Calculated properties

Calculations on AuBa6Ni (space group P-31c) with LDA yield a density of states within about 0.4 eV of the Fermi level of 0.916 states/eV per atom.
Calculations on Au3BiIn (space group P3m1) ((0001) in-plane biaxial strain of +2%) with PET-OMat-S (machine-learned potential) yield a volume of 24.1 Å³ per atom.
Calculations on AlBNa2O4 (space group I-4) with SevenNet-l3i5 (machine-learned potential) yield a bulk modulus of 100 GPa.
With r2SCAN, we obtain for CoO3Zr (space group R-3) a net magnetic moment of 0.60 μB per atom.
Calculations on Sr2ZrPdO6 (space group Fm-3m) with r2SCAN yield a lattice constant a of 8.053 Å, a density of 5.964 g/cm³ and a mean distance to the nearest neighbour of 2.157 Å.
Calculations on Ga2PAs (space group P4/mmm) (on the lattice of In2PAs) with rVV10 (remark: doubtful) yield a density of states within about 0.2 eV of the Fermi level of 0.644 states/eV per atom.
With HSEsol, we obtain for Hf2Te (space group C2/m) (+3% biaxial strain in the (001) plane) a calculated band gap of 0.00 eV.
With PBEsol, we obtain for orthorhombic MgN2Si (P = 6 GPa) a volume of 10.3 Å³ per atom.
Calculations on Pt2Pd5 (space group C2/m) (-1% biaxial strain in the (001) plane) with r2SCAN yield a density of states within about 0.2 eV of the Fermi level of 1.830 states/eV per atom, an energy relative to the unstrained cell of 1.772 meV/atom and a mean in-plane stress, positive in tension of -1.966 GPa.
Calculations on Al4As5Ga (space group I-4) with PBEsol yield a volume of 22.9 Å³ per atom.
Calculations on GeO6Si2Zn (space group P3m1) with MACE-MPA-0 (machine-learned potential) yield a formation energy of -1.69 eV per atom.
Calculations on CdPd3Y3Zn2 (space group Amm2) with PBEsol yield a volume of 19.6 Å³ per atom.
With OFR2, we obtain for CaF6Mn (space group R-3) a volume of 13.3 Å³ per atom.
Calculations on Pb2SSnSrTe3 (space group Pm) with LAK yield a mean electron effective mass of 0.31 electron masses.
With HSE06, we obtain for AuLiO4Sr2 (space group P4/mmm) a mean electron effective mass of 0.94 electron masses.
With HSE06, we obtain for MgS6Zn5 (space group C222) a calculated band gap of 3.60 eV.
Calculations on Ag2CuNiO4 (space group P2/m) with PBEsol (remark: doubtful) yield a volume of 11.4 Å³ per atom.
With r2SCAN, we obtain for O7Pb2Sr3 (space group I4/mmm) a mean electron effective mass of 0.30 electron masses.
With r2SCAN, we obtain for GeO8Sn3 (space group Pmmm) ((010) in-plane biaxial strain of -0.5%) a hole mass (harmonic mean over directions) of 1.550 m_e, an energy relative to the unstrained cell of 1.170 meV/atom and a mean in-plane stress, positive in tension of -2.785 GPa.
With PBEsol, we obtain for BiRhS (space group P213) (P = 3 GPa) a hole mass (harmonic mean over directions) of 0.362 m_e.
With r2SCAN, we obtain for SeSn6Te (space group Pmm2) ((010) in-plane biaxial strain of +1.6%) a volume of 29.8 Å³ per atom.
Calculations on Pb3Si (space group Pmma) with PBEsol yield a density of states within about 0.2 eV of the Fermi level of 0.264 states/eV per atom.
Calculations on Cu2MgSe4Si (space group I-42m) with PBEsol (remark: without LO-TO splitting) yield a highest zone-center phonon frequency of 404 cm⁻¹.
Calculations on GeIn4STe6 (space group P-3m1) with r2SCAN+rVV10 yield a volume of 29.5 Å³ per atom.
With r2SCAN, we obtain for FeMnSnV (space group F-43m) a volume of 13.2 Å³ per atom.
With HSE06, we obtain for GdNi2P2 (space group I4/mmm) a calculated band gap of 0.00 eV.
Calculations on HfPo (space group P63/mmc) with PET-MAD-S 1.6 (machine-learned potential) yield a lowest optical phonon at the zone centre (negative if imaginary) of 73.64 cm⁻¹.
Calculations on As3Ga4InP2 (space group Imm2) ((001) in-plane biaxial strain of -3%) with HSE06 yield a lattice constant a of 3.883 Å, a lattice constant b of 3.892 Å, a lattice constant c of 29.17 Å, a density of 5.126 g/cm³, a mean distance to the nearest neighbour of 2.409 Å and a shortest distance from Ga to its first shell of neighbours of 2.362 Å.
Experiment gives FSSm (P4/nmm) at ambient pressure a band gap of 2.53 eV (optical absorption edge). Calculations on FSSm (space group P4/nmm) (P = 4 GPa) with HSE06 (remark: doubtful) yield a calculated band gap of 1.14 eV.
Calculations on Co2AgSi4 (space group R-3m) with r2SCAN yield a formation energy of -0.22 eV per atom.
With PET-OMAD-S (machine-learned potential), we obtain for BGa4P5 (space group R3m) a volume of 18.3 Å³ per atom.
Calculations on SnGe2Si2 (space group Imm2) (+3% uniaxial strain along [100]) with MS0 yield a calculated smallest direct gap of 0.235 eV.